First-principles data

Experimentally, LaRbO2 (R-3m) at ambient pressure has a = 3.739, c = 19.64 Å (diffraction). We ran GGA-PBEsol on LaRbO2 in R-3m (at 10 GPa) and found that its length of lattice vector a is 3.592 angstrom, its length of lattice vector c is 21.51 angstrom, its density is 5.312 g/cc, its average distance from each atom to its closest neighbor is 2.387 angstrom and its average distance from the Rb site to its 2 nearest neighbors is 2.441 angstrom.
When the Fe-Ni compound Fe3Ni2 in P4/mmm (-2% biaxial strain in the (001) plane) is calculated with GGA-PBEsol, the length of lattice vector a is 2.393 angstrom, the length of lattice vector c is 18.43 angstrom, the density is 8.962 g/cc, the average distance from each atom to its closest neighbor is 2.393 angstrom, the minimum distance from Fe to its nearest neighbors is 2.393 angstrom and the distance from Fe to its farthest first-shell neighbor is 2.582 angstrom.
When Ga2AlAs2Sb in Cm is calculated with GGA-PBE, the length of lattice vector a is 13.83 angstrom, the length of lattice vector b is 4.174 angstrom, the length of lattice vector c is 5.899 angstrom, the density is 4.719 g/cc, the average distance from each atom to its closest neighbor is 2.518 angstrom and the lattice parameter β (conventional cell) is 115.1 deg.
We ran GGA-PBE on Ga3P2As in Imm2 and found that its length of lattice vector a is 3.949 angstrom, its length of lattice vector b is 11.85 angstrom, its length of lattice vector c is 5.586 angstrom, its density is 4.398 g/cc and its average distance from each atom to its closest neighbor is 2.399 angstrom.
When Ta4VC5 (tantalum vanadium carbide) in I4/mmm is calculated with GGA-PBE, the length of lattice vector a is 3.138 angstrom, the length of lattice vector c is 22.10 angstrom, the density is 12.74 g/cc, the average distance from each atom to its closest neighbor is 2.170 angstrom, the minimum distance from V to its nearest neighbors is 2.146 angstrom and the distance from V to its farthest first-shell neighbor is 2.219 angstrom.
When Ho3Mn2O7 in Cmcm is calculated with PBE+U, the length of lattice vector a is 20.27 angstrom, the length of lattice vector b is 5.532 angstrom and the length of lattice vector c is 5.441 angstrom.
We ran GGA-PBEsol on ZrTiN2 in P4/mmm (-1% biaxial strain in the (110) plane) and found that its length of lattice vector a is 3.110 angstrom, its length of lattice vector c is 4.356 angstrom, its density is 6.586 g/cc, its average distance from each atom to its closest neighbor is 2.178 angstrom, its minimum distance from Zr to its nearest neighbors is 2.178 angstrom and its distance from Zr to its farthest first-shell neighbor is 2.214 angstrom.
We ran r2SCAN meta-GGA on PbHg4SeTe4 in R3m and found that its length of lattice vector a is 4.604 angstrom, its length of lattice vector c is 59.64 angstrom, its density is 7.276 g/cc and its average distance from each atom to its closest neighbor is 2.827 angstrom.
As measured, Fe2Si (phase not stated) at ambient pressure has a density of 7 g/cm³. We ran GGA-PBEsol on diiron silicide (Fe2Si) in P63/mmc (at 1.5 GPa) and found that its length of lattice vector a is 3.961 angstrom, its length of lattice vector c is 4.815 angstrom, its density is 7.098 g/cc, its average distance from each atom to its closest neighbor is 2.327 angstrom, its minimum distance from Si to its nearest neighbors is 2.287 angstrom and its distance from Si to its farthest first-shell neighbor is 2.584 angstrom.
We ran GGA-PBE on Cd2AsCl in P3m1 and found that its length of lattice vector a is 4.509 angstrom, its length of lattice vector c is 7.073 angstrom, its density is 4.470 g/cc and its average distance from each atom to its closest neighbor is 2.648 angstrom.
We ran r2SCAN meta-GGA on LiAuCl2 (lithium gold chloride) in R-3m (at 9 GPa) and found that its length of lattice vector a is 3.395 angstrom, its length of lattice vector c is 19.70 angstrom, its density is 6.959 g/cc, its average distance from each atom to its closest neighbor is 2.481 angstrom and its average distance from the Au site to its 6 nearest neighbors is 2.734 angstrom.
When Li4In2GaAs (lithium indium gallium arsenide) in R-3m is calculated with GGA-PBEsol, the length of lattice vector a is 4.591 angstrom, the length of lattice vector c is 22.66 angstrom, the density is 4.842 g/cc, the average distance from each atom to its closest neighbor is 2.732 angstrom, the minimum distance from As to its nearest neighbors is 2.670 angstrom and the distance from As to its farthest first-shell neighbor is 2.780 angstrom.
As measured, unstrained SnSe (orthorhombic distorted rock salt, Pnma) has a density of 6.18 g/cm³ (300 K). When beta-stannous selenide (-1.5% biaxial strain in the (010) plane) is calculated with rev-vdW-DF2, the length of lattice vector a is 4.197 angstrom, the length of lattice vector b is 11.83 angstrom, the length of lattice vector c is 4.215 angstrom, the density is 6.274 g/cc, the average distance from each atom to its closest neighbor is 2.755 angstrom and the minimum distance from Sn to its nearest neighbors is 2.755 angstrom.
Experiment gives BaCd2P2 (P-3m1) a = 4.402 Å (powder, Guinier X-ray diffraction). When BaCd2P2 in P-3m1 is calculated with GGA-PBE, the length of lattice vector a is 4.451 angstrom, the length of lattice vector c is 7.601 angstrom, the density is 5.400 g/cc, the average distance from each atom to its closest neighbor is 2.804 angstrom, the minimum distance from Ba to its nearest neighbors is 3.265 angstrom and the distance from Ba to its farthest first-shell neighbor is 3.265 angstrom.
We ran GGA-PBEsol on Ca3NiReSe7 in I4mm (at 4.5 GPa) and found that its length of lattice vector a is 4.035 angstrom, its length of lattice vector c is 30.87 angstrom, its density is 6.065 g/cc, its average distance from each atom to its closest neighbor is 2.533 angstrom, its minimum distance from Re to its nearest neighbors is 2.416 angstrom and its distance from Re to its farthest first-shell neighbor is 2.440 angstrom.
We ran GGA-PBEsol on PbCdSeTe in R3m and found that its length of lattice vector a is 4.278 angstrom, its length of lattice vector c is 20.87 angstrom, its density is 7.925 g/cc and its average distance from each atom to its closest neighbor is 2.945 angstrom.
We ran GGA-PBE on ordered W0.5Mo0.5O3 in P4mm (+0.75% biaxial strain in the (001) plane) and found that its length of lattice vector a is 5.371 angstrom, its length of lattice vector c is 4.029 angstrom, its density is 5.369 g/cc, its average distance from each atom to its closest neighbor is 1.829 angstrom, its distance from O to its farthest first-shell neighbor is 1.923 angstrom and its relative change in the (001) interplanar spacing is -0.904 %.
We ran GGA-PBEsol on ordered Mg0.5Zn0.5O in R-3m and found that its length of lattice vector a is 3.007 angstrom, its length of lattice vector c is 14.62 angstrom, its density is 5.295 g/cc and its average distance from each atom to its closest neighbor is 2.111 angstrom.
We ran GGA-PBE on Ga2NP in P3m1 (-1.5% uniaxial strain along [11-20]) and found that its length of lattice vector a is 3.558 angstrom, its length of lattice vector c is 17.67 angstrom, its density is 4.791 g/cc, its average distance from each atom to its closest neighbor is 2.094 angstrom, its minimum distance from N to its nearest neighbors is 1.966 angstrom and its distance from N to its farthest first-shell neighbor is 2.140 angstrom.
When SnGe in R-3m (-1.5% biaxial strain in the (0001) plane) is calculated with GGA-PBEsol, the length of lattice vector a is 4.258 angstrom, the length of lattice vector c is 21.35 angstrom, the density is 5.686 g/cc, the average distance from each atom to its closest neighbor is 2.539 angstrom, the minimum distance from Ge to its nearest neighbors is 2.455 angstrom and the distance from Ge to its farthest first-shell neighbor is 2.624 angstrom.
Experimentally, NaAu2 (C15 (Cu2Mg type), Fd-3m) at ambient pressure has a = 7.79 Å. We ran GGA-PBEsol on C15 NaAu2 (at 2.5 GPa) and found that its length of lattice vector a is 7.771 angstrom, its density is 11.80 g/cc and its average distance from each atom to its closest neighbor is 2.906 angstrom.
In the lab, RbAuSe (Cmcm) shows a = 6.782, b = 8.332, c = 6.744 Å (diffraction, on the paper's own axes). We ran GGA-PBE on RbAuSe (rubidium gold selenide) in Cmcm and found that its length of lattice vector a is 6.947 angstrom, its length of lattice vector b is 8.424 angstrom, its length of lattice vector c is 7.289 angstrom, its density is 5.628 g/cc and its average distance from each atom to its closest neighbor is 2.804 angstrom.
Measurements on BN (hexagonal h-BN, P63/mmc) at ambient pressure find a density of 2.286 g/cm³ (X-ray). Measurements on BN (hexagonal, graphite-like (B12), P63/mmc) at ambient pressure find a = 2.51, c = 6.69 Å. We ran rev-vdW-DF2 on h-boron nitride in P63/mmc (at 6 GPa) and found that its length of lattice vector a is 2.497 angstrom, its length of lattice vector c is 5.942 angstrom, its density is 2.569 g/cc, its average distance from each atom to its closest neighbor is 1.442 angstrom, its minimum distance from N to its nearest neighbors is 1.442 angstrom and its distance from N to its farthest first-shell neighbor is 1.442 angstrom.
We ran r²SCAN+D3(BJ) on ordered PtSe1.75Te0.25 in Cm (-2.4% biaxial strain in the (001) plane) and found that its length of lattice vector a is 10.14 angstrom, its length of lattice vector b is 7.366 angstrom, its length of lattice vector c is 8.439 angstrom, its density is 9.793 g/cc, its average distance from each atom to its closest neighbor is 2.515 angstrom and its minimum distance from Pt to its nearest neighbors is 2.495 angstrom.
When Li5Ni2O2F5 in I4/mmm is calculated with PBE+U, the length of lattice vector a is 2.923 angstrom and the length of lattice vector c is 28.72 angstrom.
When ScGe2SbTe5 in P3m1 is calculated with rev-vdW-DF2, the length of lattice vector a is 4.215 angstrom, the length of lattice vector c is 17.06 angstrom, the density is 6.010 g/cc, the average distance from each atom to its closest neighbor is 2.932 angstrom, the minimum distance from Ge to its nearest neighbors is 2.908 angstrom and the distance from Ge to its farthest first-shell neighbor is 3.099 angstrom.
When HfSn3S7Se in P3m1 (at 4.5 GPa) is calculated with PBE+D3(BJ), the length of lattice vector a is 3.610 angstrom, the length of lattice vector c is 21.84 angstrom, the density is 5.646 g/cc and the average distance from each atom to its closest neighbor is 2.556 angstrom.
We ran DFT-LDA on In2PbGeO4 in P-3m1 (at 4 GPa) and found that its length of lattice vector a is 3.089 angstrom, its length of lattice vector c is 14.38 angstrom, its density is 8.018 g/cc, its average distance from each atom to its closest neighbor is 2.073 angstrom and its average distance from the In site to its 2 nearest neighbors is 2.406 angstrom.
We ran GGA-PBE on BaCaTiNbO6 in P4mm and found that its length of lattice vector a is 4.022 angstrom, its length of lattice vector c is 8.047 angstrom, its density is 5.282 g/cc, its average distance from each atom to its closest neighbor is 2.137 angstrom, its minimum distance from Ba to its nearest neighbors is 2.844 angstrom and its distance from Ba to its farthest first-shell neighbor is 2.914 angstrom.
When SrAl2ZrO6 (strontium aluminum zirconium oxide) in I-42m (at 5 GPa) is calculated with GGA-PBEsol, the length of lattice vector a is 5.143 angstrom, the length of lattice vector c is 7.460 angstrom, the density is 5.535 g/cc and the average distance from each atom to its closest neighbor is 1.964 angstrom.
Experiment gives MoB2 (hexagonal, P6/mmm) a density of 7.78 g/cm³ (theoretical density). We ran r2SCAN meta-GGA on molybdenum diboride (MoB2) in P63/mmc and found that its length of lattice vector a is 3.015 angstrom, its length of lattice vector c is 13.94 angstrom, its density is 7.117 g/cc and its average distance from each atom to its closest neighbor is 1.936 angstrom.
When Ta4Fe2C in Fd-3m is calculated with GGA-PBE, the length of lattice vector a is 11.68 angstrom.